{"compound": "H-phase Ti2CAl", "method": "PBE", "density of states within about 0.2 eV of the Fermi level [states/eV per atom]": 0.348}
{"compound": "WSiC2", "space_group": "P3m1", "method": "optB88-vdW", "density of states within about 0.2 eV of the Fermi level [states/eV per atom]": 0.273, "mean Fermi velocity [10⁵ m/s]": 4.506}
{"compound": "WNi", "space_group": "Pm-3m", "system": "on the lattice of WMo", "method": "PBEsol", "density of states within about 0.2 eV of the Fermi level [states/eV per atom]": 1.739, "mean Fermi velocity [10⁵ m/s]": 2.609, "largest spin moment on one atom [μB]": 0.000, "Drude plasma energy (mean over directions) [eV]": 5.238, "resistivity times mean free path, ρλ (mean over directions) [10⁻¹⁶ Ω m²]": 6.099}
{"compound": "TiB2", "space_group": "P6/mmm", "system": "on the lattice of ZrB2", "method": "PBEsol+SOC", "density of states within about 0.2 eV of the Fermi level [states/eV per atom]": 0.157, "mean Fermi velocity [10⁵ m/s]": 4.187}
{"compound": "vanadium phosphide", "space_group": "P63/mmc", "method": "r²SCAN", "density of states within about 0.2 eV of the Fermi level [states/eV per atom]": 0.946}
{"compound": "ZrIn", "space_group": "P4/nmm", "system": "on the lattice of ZrAg", "method": "rVV10", "density of states within about 0.2 eV of the Fermi level [states/eV per atom]": 1.282, "mean Fermi velocity [10⁵ m/s]": 2.828}
{"compound": "Ti2AlN", "space_group": "P63/mmc", "system": "+1% biaxial strain in the (0001) plane, other dimensions held", "method": "PBE", "density of states within about 0.2 eV of the Fermi level [states/eV per atom]": 0.488, "energy relative to the unstrained cell [meV/atom]": 2.829, "mean in-plane stress, positive in tension [GPa]": 3.618}
{"compound": "TaW2", "space_group": "Fmmm", "method": "LAK", "density of states within about 0.2 eV of the Fermi level [states/eV per atom]": 0.457, "mean Fermi velocity [10⁵ m/s]": 7.238}
{"compound": "Cr", "space_group": "Im-3m", "system": "at 4 GPa", "method": "PBEsol", "density of states within about 0.2 eV of the Fermi level [states/eV per atom]": 0.679, "mean Fermi velocity [10⁵ m/s]": 5.455, "shear modulus (Hill average) [GPa]": 134.8, "Young's modulus (Hill average) [GPa]": 351.9, "elastic constant C11 [GPa]": 557.0, "elastic constant C12 [GPa]": 174.1, "measured": "Cr (Im-3m) at ambient pressure: shear modulus = 115 GPa (handbook value), Young's modulus = 279 GPa (293 K), C12 = 67.8 GPa (single crystal, 300 K); Cr (bcc, Im-3m) at ambient pressure: C11 = 350 GPa (single crystal, 298 K)"}
{"compound": "LaPd2Ge2", "space_group": "I4/mmm", "method": "LDA", "density of states within about 0.2 eV of the Fermi level [states/eV per atom]": 0.552}
{"compound": "TaNbC2", "space_group": "P4/mmm", "method": "BLYP", "density of states within about 0.2 eV of the Fermi level [states/eV per atom]": 0.346, "mean Fermi velocity [10⁵ m/s]": 8.314}
{"compound": "Heusler ScPd2In", "method": "LDA", "density of states within about 0.2 eV of the Fermi level [states/eV per atom]": 0.488, "mean Fermi velocity [10⁵ m/s]": 6.415}
{"compound": "Ti2CS", "space_group": "P63/mmc", "system": "at 2.5 GPa", "method": "PBEsol", "density of states within about 0.2 eV of the Fermi level [states/eV per atom]": 0.241}
{"compound": "TiWIrCu", "space_group": "P4mm", "method": "WC", "density of states within about 0.2 eV of the Fermi level [states/eV per atom]": 0.727, "mean Fermi velocity [10⁵ m/s]": 2.509}
{"compound": "fluorite-type AuIn2", "system": "-0.8% biaxial strain in the (001) plane", "method": "PBE+D3(BJ)", "density of states within about 0.2 eV of the Fermi level [states/eV per atom]": 0.341, "mean Fermi velocity [10⁵ m/s]": 11.49}
{"compound": "VMoC", "space_group": "R3m", "method": "WC", "density of states within about 0.2 eV of the Fermi level [states/eV per atom]": 0.791, "mean Fermi velocity [10⁵ m/s]": 3.544}
{"compound": "LiSnP", "space_group": "P4/nmm", "method": "RPBE+D3", "density of states within about 0.2 eV of the Fermi level [states/eV per atom]": 0.447}
{"compound": "rock-salt lanthanum phosphide", "space_group": "Fm-3m", "system": "at 6 GPa", "method": "LDA", "density of states within about 0.2 eV of the Fermi level [states/eV per atom]": 0.151, "mean Fermi velocity [10⁵ m/s]": 4.283}
{"compound": "rock-salt tantalum carbide", "system": "at 7.5 GPa", "method": "LDA", "density of states within about 0.2 eV of the Fermi level [states/eV per atom]": 0.303, "mean Fermi velocity [10⁵ m/s]": 9.782, "shear modulus (Hill average) [GPa]": 248.3, "Young's modulus (Hill average) [GPa]": 614.6, "elastic constant C11 [GPa]": 876.6, "elastic constant C12 [GPa]": 147.7, "measured": "TaC (B1, Fm-3m) at ambient pressure: shear modulus = 220 GPa (300 K), C11 = 550 GPa (single crystal, neutron data), C12 = 150 GPa (single crystal, neutron data); TaC (Fm-3m) at ambient pressure: Young's modulus = 560 GPa"}
{"compound": "CrB-type tantalum monoboride", "method": "PBEsol", "density of states within about 0.2 eV of the Fermi level [states/eV per atom]": 0.207, "mean Fermi velocity [10⁵ m/s]": 6.563, "Drude plasma energy (mean over directions) [eV]": 5.130, "resistivity times mean free path, ρλ (mean over directions) [10⁻¹⁶ Ω m²]": 14.00}
{"compound": "Ti2HfCN2", "space_group": "I4/mmm", "method": "PBEsol", "density of states within about 0.2 eV of the Fermi level [states/eV per atom]": 0.364, "shear modulus (Hill average) [GPa]": 197.5, "Young's modulus (Hill average) [GPa]": 478.6, "elastic constant C11 [GPa]": 505.3, "elastic constant C12 [GPa]": 176.8, "elastic constant C13 [GPa]": 120.0}
{"compound": "fluorite-type lanthanum dihydride", "space_group": "Fm-3m", "system": "at 2.5 GPa", "method": "r²SCAN", "density of states within about 0.2 eV of the Fermi level [states/eV per atom]": 0.296, "mean Fermi velocity [10⁵ m/s]": 5.446, "Drude plasma energy (mean over directions) [eV]": 4.064, "resistivity times mean free path, ρλ (mean over directions) [10⁻¹⁶ Ω m²]": 16.95, "measured": "LaH2 (Fm-3m): plasma energy = 3.88 eV (film, ellipsometry)"}
{"compound": "bcc Sn", "space_group": "Im-3m", "method": "PBEsol+SOC", "density of states within about 0.2 eV of the Fermi level [states/eV per atom]": 0.588, "mean Fermi velocity [10⁵ m/s]": 14.35}
{"compound": "TiP-type zirconium monoarsenide", "system": "at 8 GPa", "method": "PBE", "density of states within about 0.2 eV of the Fermi level [states/eV per atom]": 0.295}